DFT results

Q: What does r2SCAN give for ordered In0.8Al0.2P0.8As0.2 (#44) (using the Ga4AlP4As cell parameters)?
A: The calculated band gap is 1.51 eV.

Task: estimate the PBE result for a sheet of ZnLu2S4 (remark: doubtful: the smearing may have much effect on the result).
Answer: ionization potential 6.30 eV

Q: What does PET-OMat-S (machine-learned potential) give for zinc-blende Si0.5Ge0.5 (#216)?
A: The energy relative to the I-4m2 structure is 5.81 meV/atom.

Task: estimate the r2SCAN+rVV10 result for PbSn3O4 (#8).
Answer: mean electron mass 0.32 electron masses

Task: estimate the r2SCAN result for ScZrH4 (#166) (using the ScTiH4 cell parameters).
Answer: density of states within about 0.2 eV of the Fermi level 0.186 states/eV per atom

Q: What does PBEsol give for Hf2TiNbN4 (#160) (biaxial ε∥ = -1%, (0001) plane)?
A: The volume is 10.5 Å³ per atom.

Q: What does PET-OMat-S (machine-learned potential) give for hafnia (HfO2) (#225) (using the CeO2 cell parameters)?
A: The shear modulus (Hill average) is 42.21 GPa, the Young's modulus (Hill average) is 109.5 GPa, the elastic constant C11 is 327.6 GPa, the elastic constant C12 is -28.78 GPa, the elastic constant C44 is 5.89 GPa and the Poisson's ratio (Hill average) is 0.297.
In the lab, unstrained HfO2 (P21/c) shows a shear modulus of 109.2 GPa (powder, sonic resonance at room temperature). In the lab, unstrained HfO2 (monoclinic, P21/c) shows a Young's modulus of 240 GPa (298 K). In the lab, unstrained HfO2 (phase not stated) shows a Poisson's ratio of 0.25 (bulk value).

Q: What does PW91 give for a 2D sheet of Ge3S2Te3Se?
A: The calculated band gap is 0.00 eV.

Q: What does rev-vdW-DF2 give for Mg3GeO4 (#8) (P = 9 GPa)?
A: The lattice constant a is 4.197 Å, the lattice constant b is 4.148 Å, the lattice constant c is 9.390 Å, the density is 4.329 g/cm³, the mean distance to the nearest neighbour is 1.993 Å and the shortest distance from Mg to its first shell of neighbours is 1.953 Å.

Task: estimate the PBE result for FeWSn2 (P21).
Answer: density of states within about 0.2 eV of the Fermi level 0.760 states/eV per atom, spin polarisation near the Fermi level -47.87 % and largest spin moment on one atom 2.164 μB

Q: What does PET-OMat-S (machine-learned potential) give for Cd4Hg2SSe5 (#156)?
A: The energy of formation is -0.47 eV per atom.

Task: estimate the r2SCAN result for Au2CuInSn (#156) (biaxial ε∥ = -4.5%, (11-20) plane).
Answer: density of states within about 0.2 eV of the Fermi level 0.289 states/eV per atom, energy relative to the unstrained cell 23.30 meV/atom and mean in-plane stress, positive in tension -4.286 GPa